Calculated properties

As2GaIn (#1) | GGA-PBEsol | lattice parameter a: 4.154 Å | unit cell dimension b: 7.225 Å | unit cell dimension c: 11.02 Å
rocksalt sodium fluoride, zinc incorporated on the sodium sublattice, 1 out of 16 | GGA-PBEsol | lattice parameter a: 4.649 Å | average nearest-neighbor distance at the 6-coordinate dopant site: 2.353 Å | relative variation of the volume per atom: 1.093 %
Al4BSb5 (#44) | GGA-PBEsol | lattice parameter a: 4.204 Å | unit cell dimension b: 21.22 Å | unit cell dimension c: 6.007 Å | calculated density: 4.508 g cm⁻³ | average nearest-neighbor distance: 2.516 Å | shortest nearest-neighbor distance: 2.292 Å
Si7Ge (P-43m) | GGA-PBE | lattice parameter a: 5.508 Å
AlIn5N6 (#156), tin incorporated on the indium sublattice (site 4 of 5), 20% Sn-doped | GGA-PBEsol | lattice parameter a: 3.470 Å | unit cell dimension c: 17.00 Å | average nearest-neighbor distance at the 4-coordinate dopant site: 2.133 Å | relative variation of the volume per atom: 1.332 %
ZnSiN2 (P3m1) | GGA-PBE | lattice parameter a: 3.070 Å | unit cell dimension c: 5.266 Å | calculated density: 4.692 g cm⁻³ | average nearest-neighbor distance: 1.791 Å | average nearest-neighbor distance around Zn (CN = 4): 1.997 Å
AlB4Zr (#47), vanadium incorporated on the zirconium sublattice, 1-in-4 substitution, +1% biaxial epitaxial strain on (001), i.e. {10-10} referred to the hexagonal parent cell | GGA-PBE | lattice parameter a: 3.143 Å | unit cell dimension b: 3.458 Å | unit cell dimension c: 5.250 Å | average nearest-neighbor distance at the 12-coordinate dopant site: 2.458 Å | relative variation of the volume per atom: -0.938 %
Hf2Zr2CN3 (R-3m) | GGA-PBE | lattice parameter a: 3.252 Å | unit cell dimension c: 31.87 Å
In4P2AsSb (R3m) | GGA-PBE | lattice parameter a: 4.371 Å | unit cell dimension c: 42.97 Å
Br3IMg2 (#156), copper incorporated on the magnesium sublattice (next to 6 Br), 1 out of 8 | PBE+D3(BJ) | lattice parameter a: 3.873 Å | unit cell dimension c: 12.76 Å | average nearest-neighbor distance at the 6-coordinate dopant site: 2.646 Å | relative variation of the volume per atom: -1.926 %
GeN4Si2 (#9) | GGA-PBEsol | lattice parameter a: 6.560 Å | unit cell dimension b: 9.365 Å | unit cell dimension c: 5.705 Å
RuTeTi (#216), selenium incorporated on the tellurium sublattice, 1 out of 8 | r2SCAN meta-GGA | lattice parameter a: 6.079 Å | average nearest-neighbor distance at the 4-coordinate dopant site: 2.595 Å | relative variation of the volume per atom: -1.284 %
Pb3S2Se (#71) | GGA-PBEsol | lattice parameter a: 4.215 Å | unit cell dimension b: 5.973 Å | unit cell dimension c: 12.65 Å | calculated density: 7.971 g cm⁻³ | average nearest-neighbor distance: 2.953 Å | shortest nearest-neighbor distance: 2.941 Å
Al3NiRu2 (#65), iron incorporated on the ruthenium sublattice, 25% Fe-doped | GGA-PBEsol | lattice parameter a: 4.076 Å | unit cell dimension b: 12.25 Å | unit cell dimension c: 2.992 Å | average nearest-neighbor distance at the 14-coordinate dopant site: 2.690 Å | relative variation of the volume per atom: -2.186 %
CHfN2Nb2 (#164) | GGA-PBEsol | lattice parameter a: 3.146 Å | unit cell dimension c: 7.686 Å | calculated density: 10.19 g cm⁻³ | average nearest-neighbor distance: 2.200 Å | shortest nearest-neighbor distance: 2.188 Å
PdPtSi2 (#11), germanium incorporated on the silicon sublattice (site 1 of 2), -3% biaxial strain in the (010) plane (indexed on the ordered cell), 1 in 16 | GGA-PBEsol | lattice parameter a: 5.376 Å | unit cell dimension b: 3.701 Å | unit cell dimension c: 5.799 Å | average nearest-neighbor distance at the 8-coordinate dopant site: 2.626 Å | relative variation of the volume per atom: 0.411 %
L12 CoPd3 | GGA-PBE | lattice parameter a: 3.863 Å | calculated density: 10.89 g cm⁻³ | average nearest-neighbor distance: 2.732 Å | shortest nearest-neighbor distance: 2.732 Å
Ge5Si2Sn (#8) | GGA-PBE | lattice parameter a: 8.206 Å | unit cell dimension b: 8.201 Å | unit cell dimension c: 7.078 Å | angle β between the conventional lattice vectors a and c: 125.3 °
CdTe2Zn (#156), arsenic incorporated on the tellurium sublattice (next to 1 Cd and 3 Zn), 5.56% As-doped | r2SCAN meta-GGA | lattice parameter a: 4.427 Å | unit cell dimension c: 7.383 Å | average nearest-neighbor distance at the 4-coordinate dopant site: 2.475 Å | relative variation of the volume per atom: -1.631 %
AsGa2P (#8), tin incorporated on the gallium sublattice (site 5 of 6), 5.56% Sn-doped | r2SCAN meta-GGA | lattice parameter a: 13.08 Å | unit cell dimension b: 3.951 Å | unit cell dimension c: 11.18 Å | average nearest-neighbor distance at the 4-coordinate dopant site: 2.559 Å | relative variation of the volume per atom: 1.643 %
MoS4W (#164), chlorine incorporated on the sulfur sublattice (site 1 of 4), 4.17% Cl-doped | PBE+D3(BJ) | lattice parameter a: 3.145 Å | average nearest-neighbor distance at the 3-coordinate dopant site: 2.509 Å | relative variation of the volume per atom: -0.298 %
MgSiN2 (magnesium silicon nitride) (#160), carbon incorporated on the nitrogen sublattice (4-fold site), 25% C-doped | GGA-PBEsol | lattice parameter a: 3.051 Å | unit cell dimension c: 16.51 Å | ⟨dNN⟩ at the dopant site: 1.762 Å | relative variation of the volume per atom: 2.256 %
N4Nb3Ta (#187), carbon incorporated on the nitrogen sublattice (next to 6 Nb), 1 out of 16 | GGA-PBEsol | lattice parameter a: 2.937 Å | unit cell dimension c: 11.43 Å | average nearest-neighbor distance at the 6-coordinate dopant site: 2.214 Å | relative variation of the volume per atom: 0.253 %
epsilon-AuSn2 | GGA-PBEsol | lattice parameter a: 6.925 Å | unit cell dimension b: 7.030 Å | unit cell dimension c: 11.83 Å; vs measured: a = 6.898, b = 7.011, c = 11.773 Å (diffraction, on the paper's own axes)